Simulation summary

With PBEsol, we obtain for L12 InPt3 (biaxially strained by +0.8% in the (111) plane) a volume of 16.0 Å³ per atom. Measurements on unstrained InPt3 (Pm-3m) find a volume of 15.86 Å³/atom (diffraction).
With rVV10, we obtain for NbTa5S4 (Cmmm, no. 65) a volume of 18.2 Å³ per atom.
With PBEsol, we obtain for Nb3Ta2HfC6 (P4mm, no. 99) a volume of 11.2 Å³ per atom.
With HSE06, we obtain for In4NAs3 (P3m1, no. 156) (external pressure of 1.5 GPa) a volume of 24.4 Å³ per atom.
With r2SCAN, we obtain for Ga6ScMg (P4/mmm, no. 123) a volume of 17.3 Å³ per atom.
Calculations on WZn2MgAs4 (I-42m, no. 121) with vdW-DF2 yield a volume of 26.5 Å³ per atom.
With EAM (force field), we obtain for CoNi5 (P-62m) a volume of 11.0 Å³ per atom.
With PBEsol, we obtain for SnP (I4mm, no. 107) a volume of 21.7 Å³ per atom.
With r2SCAN, we obtain for LaBiAl2O6 (R3) a volume of 11.0 Å³ per atom.
Calculations on Cr2PbI6 (C2/m, no. 12) with rVV10 yield a volume of 36.4 Å³ per atom.
Calculations on MgBaO2 (P4/nmm, no. 129) (external pressure of 16 GPa) with PBEsol yield a volume of 13.1 Å³ per atom.
Calculations on BiIn2LaTe3S (Pm, no. 6) with PBEsol yield a volume of 32.3 Å³ per atom.
With PET-MAD-S 1.6 (machine-learned potential), we obtain for Zn2Si (Fm-3m, no. 225) a volume of 16.9 Å³ per atom.
Calculations on AgCs3Te (P6_3/m, no. 176) (-0.5% uniaxial strain parallel to [0001]) with r2SCAN yield a volume of 49.0 Å³ per atom.
Calculations on Ge2As2Te5 (P-3m1, no. 164) (biaxially strained by -2.4% in the (10-10) plane) with LDA yield a volume of 25.3 Å³ per atom.
Calculations on PbZrBa2O6 (Fm-3m, no. 225) (-1% uniaxial strain parallel to [111]) with MS0 yield a volume of 15.3 Å³ per atom.